We ran BEEF-vdW on the (100) surface of Na2InGaSe4 (I-4) (10.1 Å film) (remark: doubtful: it includes the strain energy of another functional's geometry) and found that its surface formation energy is 0.45 J m⁻².

When Ta2VO6 (C2/m) is calculated with r²SCAN+rVV10 (remark: doubtful), the directional harmonic mean hole mass ⟨1/m_h*⟩⁻¹ is 6.301 m_e.

We ran HSE06 on the (010) face of AgTl2CrCl6 (C2/m) (6.9 Å thick film) and found that its net magnetization is 0.30 Bohr magnetons per atom.

We ran HSE03 on a Cd substitutional on Zn (Cd_Zn) (site 1 of 3) in YbZn11 (I4_1/amd) (substituted fraction x = 1/22) and found that its density of electronic states g(E) within roughly 0.4 eV on either side of the Fermi level is 0.173 states/eV per atom.

We ran sX-LDA on a two-dimensional (2D) nanosheet of Hf2SnS4Se2 (Cm) (1L nanosheet) and found that its calculated band gap E_g is 1.13 eV.

We ran LDA on an Y substitutional on Zr (Y_Zr) (11-fold site) in Zr6Bi2As (P31m) (substituted fraction x = 1/18) and found that its density of electronic states g(E) within roughly 0.4 eV on either side of the Fermi level is 0.820 states/eV per atom.

When Be4SbAsN6 (Cm) is calculated with PBEsol+D3(BJ), the directional harmonic mean hole mass ⟨1/m_h*⟩⁻¹ is 0.657 m_e and the energy relative to the composition-weighted average of Be2SbN3 and Be2AsN3 in their Cmc21 forms is 7.537 meV atom⁻¹.

We ran HSE06 on Ag2La4HgSn (Pmmm) and found that its volume is 29.3 Å^3/atom.

When P substituting for Se (site 1 of 5) in TaW3Se5Te3 (P3m1) (1 in 15) is calculated with rVV10, the density of electronic states g(E) within roughly 0.4 eV on either side of the Fermi level is 0.366 states/eV per atom.

We ran r²SCAN on the (110) face of HfZrBi (I4mm) (7.9 Å thick film) and found that its density of electronic states g(E) within roughly 0.2 eV on either side of the Fermi level is 1.091 states/eV per atom.

When tetragonal Heusler Rh2CoSb is calculated with rVV10 (remark: doubtful: it includes the strain energy of another functional's geometry), the formation energy from the elements is -0.09 eV per atom.

We ran EAM (force field) on the (10-10) face of Ta2NiAl3 (P6_3/mmc) (4.4 Å thick film) and found that its surface formation energy is 1.33 J m⁻².

When an Al substitutional on As (Al_As) (8-fold site) in tantalum diarsenide (TaAs2) (C2/m) (substituted fraction x = 1/32) is calculated with r²SCAN, the a is 9.378 Å, the unit-cell parameter b is 3.412 Å, the unit-cell edge length c is 7.821 Å, the average nearest-neighbor distance at the 8-coordinate dopant site is 2.900 Å and the ΔV/V (per-atom volumes) is 0.029 %.

When the (110) face of L10 TaIr (8.1 Å thick film) is calculated with PET-OMat-S (machine-learned potential), the surface formation energy is 2.76 J m⁻².

When Ga2AlN3 (C222_1) is calculated with evGW@r²SCAN, the calculated largest E_g near the Fermi energy is 4.255 eV and the calculated energy gap between occupied and unoccupied states is 4.255 eV. In the lab, Ga2AlN3 (alloy, P63mc) shows a band gap of 4.09 eV (film, photoluminescence peak).

We ran PBEsol+D3(BJ) on the (110) surface of B2PAs (I-42d) (9.8 Å film) (remark: doubtful: it includes the strain energy of another functional's geometry) and found that its surface formation energy is 2.39 J m⁻².